First-principles data

GeZr4O10 [I4/mmm, no. 139] (at 8 GPa) was studied in r²SCAN+rVV10, where its volume equals 10.3 Å³ per atom.
Within DFT (PBEsol), titanium zirconium niobium nitride (TiZr2NbN4) [Cmmm, no. 65] is found to have a density of 7.220 g/cm³, a mean distance to the nearest neighbour of 2.194 Å, a lattice constant a of 6.299 Å, a lattice constant b of 8.861 Å, a lattice constant c of 3.125 Å and a mean distance from the Ti site to its 6 nearest neighbours of 2.175 Å.
Within DFT (PBEsol), Si2As2O [Cmc21, no. 36] is found to have an electron effective mass of 0.37 electron masses.
titanium nickel silicide (Ti3NiSi4) [Pm, no. 6] (uniaxial [010] strain of +1.5%) was studied in DFT-LDA, where its density of states within about 0.2 eV of the Fermi level equals 0.485 states/eV per atom, its energy relative to the unstrained cell equals 0.560 meV/atom and its uniaxial stress, positive in tension equals 0.851 GPa.
Mg4As2O9 [P-3c1] was studied in PBE+D4, where its electron effective mass equals 0.37 electron masses.
Within PBEsol+D3(BJ), a sheet of SnS2 (+4.5% biaxial strain in its plane) is found to have an electron affinity of 5.41 eV.
B2 CuZr (+3% (111) biaxial strain) was studied in PET-OMat-S (machine-learned potential), where its lowest optical phonon at the zone centre (negative if imaginary) equals 130.9 cm⁻¹.
Within GW (G₀W₀@PBE), potassium scandium fluoride (KScF4) [I-4m2, no. 119] is found to have a theoretical band gap of 10.37 eV.
Within DFT (PBEsol), AlBN2 [R3m, no. 160] (uniaxial [0001] strain of -0.5%) is found to have a static dielectric constant of 10.1.
Au3Pd4Sn2 intermetallic [P-3m1, no. 164] was studied in DFT (PBE) (remark: doubtful: it includes the strain energy of another functional's geometry), where its formation energy equals 0.00 eV per atom.
Within DFT (PBEsol), ordered Mg1.5Zn1.5WN4 [Pm, no. 6] (-1.5% (001) biaxial strain) is found to have a volume of 12.3 Å³ per atom.
Within r2SCAN meta-GGA, a sheet of lithium aluminum chloride (LiAlCl4) is found to have an electron affinity of 2.63 eV.
tantalum niobium oxide (TaNbO5) [Pmm2, no. 25] (-1% (001) biaxial strain) was studied in SevenNet-l3i5+D3(BJ) (machine-learned potential), where its energy relative to the unstrained cell equals 2.471 meV/atom and its mean in-plane stress, positive in tension equals -3.106 GPa.
Cu3Zn2Al5 intermetallic [Cm, no. 8] (uniaxial [001] strain of +2.4%) was studied in DFT (PBEsol), where its lattice constant a equals 12.06 Å, its lattice constant b equals 4.112 Å, its lattice constant c equals 7.199 Å, its density equals 5.185 g/cm³, its mean distance to the nearest neighbour equals 2.483 Å and its shortest distance from Zn to its first shell of neighbours equals 2.481 Å.
zirconium tantalum silicide (ZrTaSi2) [P21/m, no. 11] was studied in RPBE (remark: doubtful: it includes the strain energy of another functional's geometry), where its formation energy equals -0.62 eV per atom.
LiMg2Ag intermetallic [Fm-3m, no. 225] was studied in MACE-MPA-0 (machine-learned potential), where its bulk modulus equals 41 GPa.
ordered AlP0.5As0.5 [P3m1, no. 156] (ε = +3% along [0001], all other strain components zero) was studied in DFT (PBE), where its hole mass (harmonic mean over directions) equals 0.349 m_e.
rock salt AgCl [Fm-3m, no. 225] was studied in DFT (PBE), where its shear modulus (Hill average) equals 6.86 GPa, its Young's modulus (Hill average) equals 19.52 GPa, its elastic constant C11 equals 52.57 GPa, its elastic constant C12 equals 36.90 GPa and its elastic constant C44 equals 6.28 GPa. When AgCl (Fm-3m) is measured, the shear modulus is 8.03 GPa (isotropic average of measured elastic constants), the Young's modulus is 20 GPa, the C11 is 60.1 GPa (NaCl type, single crystal, 298 K), the C12 is 36 GPa (single crystal, 298 K) and the C44 is 6.25 GPa (single crystal, 293 K, ultrasonic).
Within MACE-MPA-0 (machine-learned potential), LiNbO2 [P63/mmc] (+1% biaxial strain in the (0001) plane) (remark: without LO-TO splitting) is found to have a highest zone-center phonon of 521 cm⁻¹.
Ga5P2As3 [R3m] (+2.25% uniaxial strain along [11-20]) was studied in DFT (PBEsol), where its volume equals 21.9 Å³ per atom.
A sheet of bismuth sulfide (Bi2S3) was studied in r2SCAN meta-GGA, where its electron effective mass equals 0.16 electron masses.
Within HSE06@PBE, a sheet of TeO2 is found to have an ionization energy of 6.84 eV.
Within r2SCAN meta-GGA, InGaTe2 [I222] is found to have a longest distance from Ga to its first shell of neighbours of 3.655 Å.
Within PET-MAD-S 1.6 (machine-learned potential), Ge4Si3 [R3m] (-2.4% biaxial strain in the (0001) plane) is found to have a volume of 20.8 Å³ per atom.